DFT results

With DD-r²SCANH with spin-orbit coupling, we obtain for double perovskite Ca₂ScNbO₆ an offset of the lowest direct gap above the band gap computed with DD-r²SCANH of 0.00 eV.
Calculations on K₈As₂Te (R-3m, rhombohedral) with r²SCAN+rVV10 yield a magnetic moment of 0.00 μ_B/atom.
Calculations on X2-scandium oxyorthosilicate with Boltzmann equation in r²SCAN yield a coherence fraction κ_C/(κ_P + κ_C) at 300 K from r2SCAN BTE calculations of 24.14 %, a ratio of maximum to minimum directional lattice thermal conductivity at 300 K from the Boltzmann transport equation with the r2SCAN functional of 1.22, a minimum over directions of the r2SCAN lattice thermal conductivity (LTC) at 300 K of 3.29 W/(m·K), a mean phonon Γ/ω at 300 K (r2SCAN BTE) of 2.72 % and a BTE-calculated mean phonon thermal conductivity κ_ph at 300 K using the r²SCAN functional of 3.57 W/(m·K). When Sc2SiO5 (C2/c) is measured, the thermal conductivity is 2.41 W/(m K) (polycrystal, 295 K, hot disk).
With r²SCAN+rVV10, we obtain for Y5Bi4Se (R-3m) a magnetic moment of 0.00 μ_B/atom.
Calculations on Tl₄SiS₄ (Cc, monoclinic) with G₀W₀@r²SCAN (with r²SCAN's spin-orbit coupling added) yield a calculated spin-orbit-corrected G0W0 minimum direct gap of 3.25 eV and a calculated energy difference between the lowest direct and fundamental quasiparticle gaps (G₀W₀ including spin–orbit coupling) of 0.33 eV.
Calculations on ferroelectric lithium tantalate with G₀W₀@r²SCAN, with spin-orbit coupling where it matters, averaged at 300 K, over all directions yield a mean G₀W₀ electron effective mass of 1.53 m₀.
Calculations on ReB2-type osmium diboride with rev-vdW-DF2 yield a calculated density of 12.90 g cm⁻³, an energy relative to the most stable decomposition products of 7 meV per atom and a total DOS at the Fermi energy of 0.35 per eV per atom. Experiment gives OsB2 (orthorhombic, Pmmn) a density of 12.83 g/cm³ (theoretical density from lattice).
Calculations on MnPa₄O₁₀ (I4/m, tetragonal) with r²SCAN+U yield a bulk elastic modulus of 196 GPa.
With r²SCAN, we obtain for MgAl₂SiN₄ (I-42m, tetragonal) a high-frequency dielectric constant ε_∞ (r2SCAN) of 4.22.
Calculations on NiRu₂Al₃ (Cmmm, orthorhombic) with r²SCAN yield a ΔE_f of -0.78 eV per atom.
Calculations on ZrSnO₄ (Cmmm, orthorhombic) with r²SCAN with independent particles and HSE06's gap, where absorption reaches 1 per μm (remark: 0.71 eV above the gap) yield an absorption onset (α = 1 μm⁻¹) of 4.61 eV.
Calculations on HfNi₂B₂ (C2/c, monoclinic) with r²SCAN yield a calculated density of 10.14 g cm⁻³, an energy relative to the most stable decomposition products of 128 meV per atom, an energy of cohesion of 6.19 eV per atom and a total DOS at the Fermi energy of 0.58 per eV per atom.
With r²SCANh, we obtain for Sr(N₃)₂ (strontium azide) (Fddd, orthorhombic) a static dielectric constant κ of 6.1. In experiments on it, the static permittivity is 8.3.
With r²SCAN, we obtain for InZr₄N₃ (P6₃/mmc, hexagonal) a charge-current spin polarization P_j (majority spin positive) of 0.00 %, a minimum plasma energy ħω_p over all directions of 2.41 eV, a largest principal value of the plasma frequency tensor of 2.56 eV, a ρλ figure of merit of 31.9 10⁻¹⁶ Ω m², a ρλ along the best axis of 30.1 10⁻¹⁶ Ω m² and a ρλ figure of merit along the least favorable axis of 32.9 10⁻¹⁶ Ω m².
With r²SCAN, we obtain for Fe4Al3 (I4/mmm) a hyperbolic window width ΔE of 0.00 eV, a C*_ab of 3, a L* colour parameter of 77, a redness (a*) of 3, a b* (yellowness/blueness) of -1 and a lowest plasma energy E_p over electric-field directions of 2.11 eV.
With r²SCAN, we obtain for the (010) CaAuIn₂ surface (Cmcm, orthorhombic) a work function Φ of 3.22 eV.